DFT results

TiNbSnSrO$_6$ (F$\bar{4}$3m), biaxially strained by +1.5% in the (001) plane, cell otherwise fixed by PBE → mean distance to the nearest neighbour 2.181 Å, shortest distance from Sn to its first shell of neighbours 2.854 Å, longest distance from Sn to its first shell of neighbours 2.875 Å
InTe (Fm$\bar{3}$m), under 0.5 GPa by r²SCAN → lattice constant a 6.209 Å, density 6.726 g/cm³, mean distance to the nearest neighbour 3.105 Å, shortest distance from Te to its first shell of neighbours 3.105 Å, longest distance from Te to its first shell of neighbours 3.105 Å, change in volume -1.079 %; vs observed: InTe (I4/mcm) at ambient pressure: density = 6.29 g/cm³ (298 K); InTe (cubic rocksalt, Fm-3m) at ambient pressure: a = 6.18 Å (300 K, powder X-ray diffraction)